Computed values

DFT-r2SCAN run on ThO2 [Fm-3m], +2% biaxial strain in the (001) plane finished: volume = 15 Å³ per atom [experimental value: unstrained ThO2 (Fm-3m): volume = 14.57 Å³/atom (diffraction)]
SevenNet-l3i5 (machine-learned potential) run on PtAuIn2Ge2 [R-3m] finished: volume = 22 Å³ per atom
PET-OMat-S (machine-learned potential) run on NbWMoC3 [P-6m2], P-6m2 order with 14% unlike pairs finished: volume = 11 Å³ per atom
PET-OMAD-S (machine-learned potential) run on δ-Pd2Al3 [P-3m1] finished: volume = 16 Å³ per atom
DFT-PBE run on NaLiSiH6 [F-43m], -0.5% uniaxial strain along [111] finished: volume = 10 Å³ per atom
DFT-PBE run on rutile-type ZrO2, -1.2% biaxial strain in the (100) plane finished: volume = 13 Å³ per atom [experimental value: unstrained ZrO2 (P21/c): volume = 11.73 Å³/atom (298 K, diffraction)]
rigid-ion Morse (force field) run on MgZn5O6 [P3m1], +0.8% biaxial strain in the (10-10) plane finished: volume = 12 Å³ per atom
PET-OMat-S (machine-learned potential) run on cubic perovskite KZnF3 finished: volume = 14 Å³ per atom [experimental value: volume = 13.29 Å³/atom (diffraction)]
optB88-vdW run on NbMoSe3Te [P3m1], +2% biaxial strain in the (0001) plane finished: volume = 24 Å³ per atom
DFT-PBEsol run on TiTa3Co8 [P-4m2], -1% biaxial strain in the (001) plane finished: volume = 12 Å³ per atom
DFT-PBEsol run on bcc Ag finished: volume = 17 Å³ per atom [experimental value: Ag (Fm-3m): volume = 17.06 Å³/atom (diffraction)]
CHGNet 0.3.0 (machine-learned potential) run on Hf3VO8 [C2/m], +3% uniaxial strain along [010] finished: volume = 12 Å³ per atom
DFT-PBEsol run on Ba2ZrTiO6 [Pmm2], +0.75% uniaxial strain along [001] finished: volume = 14 Å³ per atom
DFT-PBE run on L10 FePd [P4/mmm], no spin finished: volume = 13 Å³ per atom
Stillinger-Weber (force field) run on Hg2SSe [P-4m2] finished: volume = 27 Å³ per atom
DFT-PBE run on ZnAl2CGe [P3m1], at 4 GPa (remark: doubtful) finished: volume = 16 Å³ per atom
DFT-PBE run on Ti2CN [R-3m], -2.4% uniaxial strain along [1-100] finished: volume = 10 Å³ per atom
DFT-PBE run on HgCuC2O6 [R-3] finished: volume = 11 Å³ per atom
RPBE run on B20 CoSi [P213] finished: volume = 11 Å³ per atom
SevenNet-0 (machine-learned potential) run on LiAgF2 [P63/mmc] finished: volume = 12 Å³ per atom
DFT-PBEsol run on YAu2 [I4/mmm] finished: volume = 20 Å³ per atom
DFT-r2SCAN run on cubic TaN finished: volume = 11 Å³ per atom [experimental value: TaN (P6/mmm): volume = 11.28 Å³/atom (diffraction)]
PBE+U run on Ag3Cr2NiO6 [C2/m] finished: volume = 12 Å³ per atom
rev-vdW-DF2 run on Cr2OSI2 [Pmm2] finished: volume = 23 Å³ per atom